DFT results

Q: What does HSE06 give for BaSiSe3 in C2/m?
A: The calculated widest gap in the density of states around E_F is 3.065 eV and the calculated E_LUMO − E_HOMO is 3.065 eV.

Task: estimate the HSE06+D3(BJ) result for a neutral vacancy on the Mo sublattice in WMo2S6 in Cm (simulation box of 36 atoms).
Answer: calculated widest gap in the density of states around E_F 0.468 eV and calculated E_LUMO − E_HOMO 0.435 eV

Task: estimate the HSE06 result for a neutral vacancy on the O sublattice (next to 2 Fe and 1 Hf) in PbFe2HfO6 in Amm2 (simulation box of 30 atoms) (remark: not the ground state).
Answer: calculated widest gap in the density of states around E_F 2.143 eV, calculated E_LUMO − E_HOMO 2.143 eV, total magnetization of the cell 28 μB and largest local spin magnetic moment μ_spin 3.965 μB

Q: What does GW (G0W0 from r2SCAN) give for BaMnZnF6 in P312?
A: The calculated widest gap in the density of states around E_F is 6.026 eV and the calculated E_LUMO − E_HOMO is 6.026 eV.

Task: estimate the DD-RSH-CAM result for NiO in R-3m.
Answer: calculated widest gap in the density of states around E_F 4.698 eV, calculated E_LUMO − E_HOMO 4.698 eV and largest local spin magnetic moment μ_spin 1.756 μB
In the lab, it shows a band gap of 4.0 eV (powder, O K-edge x-ray emission and absorption) and an ordered moment of 1.8 μB (NaCl type, rhombohedrally distorted, for Ni).

Task: estimate the HSE06 result for Co substituting for Mo in MoO3-II in P21/m (1 in 8).
Answer: calculated widest gap in the density of states around E_F 2.472 eV, calculated E_LUMO − E_HOMO 2.472 eV, total magnetization of the cell 3 μB and largest local spin magnetic moment μ_spin 1.023 μB
Measurements on undoped MoO3 (α) find a band gap of 3.0 eV (approximate, reported values vary from 2.7 to 3.2 eV).

Q: What does AM05 give for Ru substituting for Ag in AgBC4N4 in P-43m (1 in 4) (remark: doubtful)?
A: The calculated widest gap in the density of states around E_F is 1.556 eV.

Task: estimate the vdW-DF2 result for a substitutional Fe impurity at the Te site (site 3 of 3) in α-diarsenic tritelluride in C2/m (sublattice concentration 1/18).
Answer: calculated widest gap in the density of states around E_F 0.200 eV and calculated E_LUMO − E_HOMO 0.200 eV
Experiment gives undoped As2Te3 (monoclinic, C2/m) a band gap of 1.0 eV (0 K).

Task: estimate the HSE06 result for a substitutional Ti impurity at the Ga site in Ga2Se2Te in I4_1md (sublattice concentration 1/16) (remark: doubtful).
Answer: calculated widest gap in the density of states around E_F 1.986 eV

Task: estimate the HISS result for a neutral H interstitial in ScVCr2O6 in R3 (simulation box of 40 atoms) (remark: doubtful).
Answer: calculated widest gap in the density of states around E_F 2.505 eV

Task: estimate the r2SCAN+rVV10 result for neutral antisite Sn on the Cl sublattice in SnClI in Pnma (simulation box of 24 atoms).
Answer: calculated widest gap in the density of states around E_F 0.829 eV and calculated E_LUMO − E_HOMO 0.000 eV

Q: What does DD-r2SCANH give for a substitutional Bi impurity at the Ca site in okayamalite (Ca2B2SiO7) (sublattice concentration 1/8)?
A: The calculated widest gap in the density of states around E_F is 3.837 eV, the calculated E_LUMO − E_HOMO is 3.570 eV, the total magnetization of the cell is 1 μB and the largest local spin magnetic moment μ_spin is 0.224 μB.

Task: estimate the HSE06 result for scheelite-type rubidium perrhenate.
Answer: calculated widest gap in the density of states around E_F 6.001 eV and calculated E_LUMO − E_HOMO 6.001 eV

Q: What does HSE06 give for a substitutional Na impurity at the Ge site in GeSb2Te4 (GST-124) in R3m (sublattice concentration 1/7) (remark: doubtful)?
A: The calculated widest gap in the density of states around E_F is 0.429 eV and the calculated E_LUMO − E_HOMO is 0.000 eV.

Task: estimate the B1WC result for a neutral vacancy on the O sublattice (site 4 of 4) in Mg5Zn3O8 in P2/m (simulation box of 32 atoms).
Answer: calculated widest gap in the density of states around E_F 2.604 eV and calculated E_LUMO − E_HOMO 2.604 eV

Task: estimate the HSE06 result for a substitutional P impurity at the O site (site 4 of 5) in Na2H4NiSe2O10 in P-1 (sublattice concentration 1/20).
Answer: calculated widest gap in the density of states around E_F 1.844 eV, calculated E_LUMO − E_HOMO 1.844 eV, total magnetization of the cell 5 μB and largest local spin magnetic moment μ_spin 1.782 μB

Q: What does r2SCAN give for Ga3Al3P4As2 in P3m1?
A: The calculated widest gap in the density of states around E_F is 1.763 eV and the calculated E_LUMO − E_HOMO is 1.763 eV.

Q: What does HISS give for a substitutional P impurity at the O site (3-fold site) in YSeO3F in P2_1/c (sublattice concentration 1/12)?
A: The calculated widest gap in the density of states around E_F is 2.635 eV, the calculated E_LUMO − E_HOMO is 2.635 eV and the total magnetization of the cell is 1 μB.

Task: estimate the HSE06 result for Sb substituting for Se (3-fold site) in TlHfSe2Cl in P21/m (1 in 16).
Answer: calculated widest gap in the density of states around E_F 1.139 eV and calculated E_LUMO − E_HOMO 0.000 eV

Q: What does B1WC give for chalcopyrite cadmium tin diarsenide (remark: doubtful)?
A: The calculated widest gap in the density of states around E_F is 0.620 eV and the calculated E_LUMO − E_HOMO is 0.620 eV.
Experimentally, it has a band gap of 0.26 eV.

Task: estimate the HSE06 result for a substitutional Gd impurity at the Ba site in perovskite barium metastannate (25% Gd-doped).
Answer: calculated widest gap in the density of states around E_F 2.408 eV and calculated E_LUMO − E_HOMO 0.000 eV
In experiments on undoped BaSnO3 (perovskite, Pm-3m), the band gap is 3.1 eV.

Q: What does r2SCAN+D3(BJ) give for a substitutional As impurity at the Se site in BaAl2S2Se2 in Cccm (6.25% As-doped)?
A: The calculated widest gap in the density of states around E_F is 2.533 eV and the calculated E_LUMO − E_HOMO is 0.804 eV.

Task: estimate the r2SCAN result for a neutral Mg-on-Mn antisite in MgMnC2O6 in R-3 (40-atom cell).
Answer: calculated widest gap in the density of states around E_F 3.640 eV and calculated E_LUMO − E_HOMO 3.640 eV

Q: What does HSE06 give for a neutral Zn vacancy (site 3 of 7) in MgZn7S7Te in P1 (32-atom cell)?
A: The calculated widest gap in the density of states around E_F is 1.542 eV and the calculated E_LUMO − E_HOMO is 1.542 eV.

Q: What does B1WC give for GaS (gallium monosulfide) in R-3m?
A: The calculated widest gap in the density of states around E_F is 2.461 eV and the calculated E_LUMO − E_HOMO is 2.461 eV.
Experiment gives GaS (3-layer polytype, R-3m) a band gap of 2.55 eV (film, room-temperature photoluminescence).

Q: What does r2SCAN+rVV10 give for a neutral F vacancy in NaMgCuF6 in P312 (27-atom cell)?
A: The calculated widest gap in the density of states around E_F is 2.837 eV and the calculated E_LUMO − E_HOMO is 0.110 eV.

Task: estimate the HSE06 result for a substitutional Au impurity at the Cu site in delafossite copper indium oxide (sublattice concentration 1/7).
Answer: calculated widest gap in the density of states around E_F 1.609 eV and calculated E_LUMO − E_HOMO 1.609 eV

Q: What does DD-r2SCANH give for a neutral native F interstitial in FrTl2F7 in Cmmm (simulation box of 30 atoms) (remark: doubtful)?
A: The calculated widest gap in the density of states around E_F is 5.012 eV.

Q: What does WC give for a substitutional Zn impurity at the In site in InNbO4 (indium orthoniobate) in Pnc2 (sublattice concentration 1/4)?
A: The calculated widest gap in the density of states around E_F is 3.003 eV and the calculated E_LUMO − E_HOMO is 0.000 eV.

Q: What does HSE06 give for a neutral Rb vacancy (6-fold site) in Rb4IrO4 in C2/m (36-atom cell)?
A: The calculated widest gap in the density of states around E_F is 1.627 eV, the calculated E_LUMO − E_HOMO is 0.000 eV, the total magnetization of the cell is 11 μB and the largest local spin magnetic moment μ_spin is 1.434 μB.

Q: What does HSE06 give for a substitutional Cu impurity at the Zn site (site 1 of 2) in Mg2CdZn2O5 in Imm2 (sublattice concentration 1/10)?
A: The calculated widest gap in the density of states around E_F is 2.368 eV, the calculated E_LUMO − E_HOMO is 2.368 eV, the total magnetization of the cell is 1 μB and the largest local spin magnetic moment μ_spin is 0.780 μB.

Task: estimate the v2-sregTM result for Zr3GeO8 in I-42m.
Answer: calculated widest gap in the density of states around E_F 4.236 eV and calculated E_LUMO − E_HOMO 4.236 eV